We ran r²SCAN on B5P3AsSb (space group R3m) (+3.6% shear strain between [1-100] and [0001]) and found that its lowest zone-centre optic mode frequency (negative when imaginary) is 92.49 cm⁻¹.
We ran HSE06 on indium gallium phosphide (In₂GaP₃) (space group I4̄m2) (pressure: 2 GPa) and found that its computed direct band gap is 1.822 eV.
When ScZrRu2 (space group P4/mmm) is calculated with PBEsol, the Debye temperature derived from elastic moduli is 405.1 K.
When the Ti-W compound Ti₂W₃ (space group R3̄m) is calculated with r²SCAN, the ρ0λ along c is 7.783 10⁻¹⁶ Ω m².
When tantalum gallium carbide (Ta₂GaC) (space group R3̄m) is calculated with HSE06, the formation energy per atom is -0.54 eV per atom.
We ran HSE06 on MgSe2 (space group R-3m) (+3.6% biaxial strain in the (0001) plane, other dimensions held) and found that its avg. NN distance rNN is 2.523 Å, its smallest first-neighbour distance of selenium is 2.383 Å and its longest Se bond length in the first coordination shell is 2.383 Å.
We ran PET-OMAD-S (machine-learned potential) on cadmium magnesium oxide (CdMg₃O₄) (space group Cmmm) and found that its shear modulus (VRH average) is 89.59 GPa, its Hill-averaged Young's modulus is 224.6 GPa, its ν (Hill average) is 0.253, its aggregate compressional wave velocity VP is 7.382 km/s, its vt (polycrystal) is 4.243 km/s and its Debye temperature derived from elastic moduli is 642.8 K.
When GaHg₂AgSe₂S₂ (space group Cm) (with the lattice vectors of AgHg₂InSe₂S₂) is calculated with PBEsol (remark: without LO-TO splitting), the top zone-centre optical mode is 302 cm⁻¹.
When copper nickel gold nitride (CuNi₂AuN) (space group P4/mmm) is calculated with LDA (remark: doubtful: it includes the strain energy of another functional's geometry), the formation energy per atom is -0.11 eV per atom.
When gallium scandium aluminum oxide (Ga₆ScAlO₁₂) (space group R3̄) is calculated with PBE0, the computed band gap is 5.45 eV.
When the Mg-Zr-Rh compound MgZr₂Rh₃ (space group P4/mmm) (with the lattice vectors of MgTi₂Rh₃) is calculated with rSCAN, the mean density of states in a window of roughly ±0.2 eV centred on EF is 0.599 states/eV per atom.
When Mg6Zn2N (space group Fm-3m) is calculated with HSE06 (remark: without LO-TO splitting), the top zone-centre optical mode is 481 cm⁻¹.
We ran r²SCAN on the La-Ni-Zn compound La₂Ni₂Zn (space group Immm) and found that its unit-cell edge length a is 4.402 Å, its unit-cell parameter b is 5.480 Å, its c is 8.430 Å, its density is 7.522 g/cm3 and its avg. NN distance rNN is 2.710 Å. In experiments on it, a = 4.381, b = 5.459, c = 8.605 Å (single crystal, single-crystal diffraction, on the paper's own axes).
We ran r2SCAN+SOC on the Sc-Pd-Hg-Au compound Sc₂Pd₂HgAu (space group Amm2) and found that its mean density of states in a window of roughly ±0.2 eV centred on EF is 0.433 states/eV per atom.
We ran mBEEF on lanthanum ruthenium silicide (LaRuSi₃) (space group I4mm) and found that its mean density of states in a window of roughly ±0.2 eV centred on EF is 0.364 states/eV per atom.
We ran r²SCAN on the V-Ni-Bi compound VNi₆Bi (space group P4/mmm) (-2% (001) biaxial strain) and found that its mean atomic volume is 12.1 Å³ per atom.
We ran r²SCAN on the Co-Rh-Ni-Mg compound Co₂RhNi₃Mg₆ (space group Immm) (+2% (001) biaxial strain) and found that its mean density of states in a window of roughly ±0.4 eV centred on EF is 0.660 states/eV per atom, its energy difference ΔE with respect to the unstrained lattice is 7.123 meV atom⁻¹ and its average of the two in-plane principal stresses (tension taken as positive) is 3.961 GPa.
We ran HSE06 on In₄Sb₃Se (space group Pmm2) (remark: without LO-TO splitting) and found that its top zone-centre optical mode is 151 cm⁻¹.
We ran r2SCAN50+SOC on La₂MgSiO₆ (space group R3̄) (with the lattice vectors of MgY₂SiO₆) and found that its computed band gap is 8.61 eV.
We ran mBEEF on titanium carbide (Ti₄C) (space group Pm3̄m) and found that its mean density of states in a window of roughly ±0.4 eV centred on EF is 1.351 states/eV per atom.
When CaGe₂O₅ (space group P1̄) is calculated with r²SCAN, the average electronic part of the relative permittivity is 3.545 and the directionally averaged long-wavelength refractive index is 1.883.
We ran PBEsol on Na2MgSnSe4 (space group I-4) (at 2 GPa) (remark: without LO-TO splitting) and found that its top zone-centre optical mode is 329 cm⁻¹.
We ran r2SCAN+D3(BJ) on indium gallium aluminum antimonide (InGaAl₂Sb₄) (space group Cm) and found that its average electron effective mass is 0.08 m0.
When Pb2MgS3 (space group P-3m1) is calculated with GLLB-SC, the average electron effective mass is 0.32 m0.